monoclinic Ba3V4O13 [C2/c, monoclinic]; B3LYP (remark: it relaxed far from the starting structure); calculated Eg (direct): 4.91 eV
tetragonal CsAuI3 perovskite [I4/mmm, tetragonal], using the r2SCAN-rVV10 relaxed structure; G₀W₀@r²SCAN; calculated Eg (direct): 0.93 eV; vs lab value: band gap 1.31 eV (mixed-valence double perovskite, direct)
B20 PdGa; RPBE; cell volume per atom: 15.7 Å^3/atom; vs lab value: volume 14.68 Å³/atom (295 K, diffraction)
cubic indium phosphide [F-43m, cubic]; PBE; high-frequency dielectric constant ε∞: 11.9; vs lab value: electronic permittivity 9.6 (300 K)
orthorhombic K4Nb2S11 [Pca2_1, orthorhombic]; r²SCAN0; calculated Eg (direct): 3.21 eV
CuSiO3·H2O [R-3]; PBE0; aggregate shear modulus: 45.3 GPa; isotropic Young's modulus: 118 GPa; ν_iso: 0.301; c11: 160 GPa; c12: 72.4 GPa; c13: 61.8 GPa
rock-salt NaCl [Fm-3m]; r²SCAN0; cell parameter a: 5.597 Å; vs lab value: a = 5.63 Å (NaCl type, 298 K)
cubic bismuth silicon oxide (Bi12SiO20) [I23, cubic]; rev-vdW-DF2; aggregate shear modulus: 33.2 GPa; isotropic Young's modulus: 84.3 GPa; ν_iso: 0.271; c11: 125 GPa; c12: 29.3 GPa; c13: 29.3 GPa; vs lab value: shear modulus 33 GPa, Young's modulus 84 GPa, Poisson's ratio 0.28, C11 129.8 GPa (cubic, single crystal, 298 K), C12 28 GPa (295 K)
monoclinic thallium gallium diselenide; vdW-DF2; cell volume per atom: 32.1 Å^3/atom; vs lab value: volume 28.00 Å³/atom (diffraction)
orthorhombic rubidium tetrachlorocuprate (Rb2CuCl4) [Cmce, orthorhombic]; r²SCAN+D4; bulk modulus: 19 GPa
orthorhombic chromium arsenide (CrAs) [Pnma, orthorhombic]; AM05; c33: 240 GPa; c44: 78.4 GPa; c66: 159 GPa
tetragonal Na2Ti2As2O [I4/mmm, tetragonal]; optB88-vdW; m_spin(Ti): 0.00 Bohr magnetons
CdP4 [P21/c]; HSE06+D3; calculated band gap Eg: 0.80 eV; vs lab value: band gap 0.91 eV
cubic SrTiO3 [Pm-3m]; BLYP; high-frequency dielectric constant ε∞: 6.26; vs lab value: electronic permittivity 5.8 (powder, infrared reflectivity fit)
orthorhombic lanthanum scandate, structure relaxed at the r²SCAN level; an optimally tuned hybrid with spin-orbit coupling; calculated Eg (direct): 6.38 eV; vs lab value: band gap 6.0 eV (onset of optical conductivity)
γ′-tetrairon nitride [Pm-3m, cubic]; vdW-DF3-opt2; cell parameter a: 3.752 Å; vs lab value: a = 3.784 Å (γ')
K2EuGeSe5 [P21/c]; r²SCAN+D3; formation energy: -1.22 eV atom⁻¹
Cu2Sb-type dimanganese antimonide, structure relaxed at the r²SCAN level; RPA; cohesive energy: 2.79 eV atom⁻¹
Bi2CdS4 [C2/m], on the r2SCAN+rVV10 structure; DD-r²SCANH with spin-orbit coupling; calculated Eg (direct): 1.78 eV
monoclinic Ba3Sr2Ti5O15 [C2/m, monoclinic]; PBEsol; cell parameter a: 16.702 Å; lattice constant b: 5.572 Å; c-axis lattice parameter: 6.824 Å; crystallographic angle β: 105.80 degrees
elpasolite cesium sodium bismuth chloride, using the r2SCAN-rVV10 relaxed structure; r²SCAN+rVV10 with independent particles and HSE06's gap, where absorption reaches 1 per μm (remark: by direct transitions alone, 0.18 eV above the indirect gap); calculated optical energy gap: 4.87 eV; vs lab value: optical gap 3.42 eV (UV-vis absorption)
orthorhombic Li2CdGeS4 [Pmn2_1, orthorhombic]; PBE; cell parameter a: 7.839 Å; lattice constant b: 6.909 Å; c-axis lattice parameter: 6.459 Å; vs lab value: a = 7.737, b = 6.85, c = 6.369 Å (single crystal, 295 K, single-crystal X-ray diffraction, on the paper's own axes)
FeCr2O4 [Fd-3m]; vdW-DF-cx; m_spin(Fe): 3.06 Bohr magnetons; m_spin(Cr): 2.32 Bohr magnetons
cubic lanthanum oxide [Ia-3, cubic]; r²SCAN+D3; formation energy: -3.71 eV atom⁻¹; vs lab value: La2O3 (P-3m1): formation enthalpy -428.5 kcal/mol (298 K)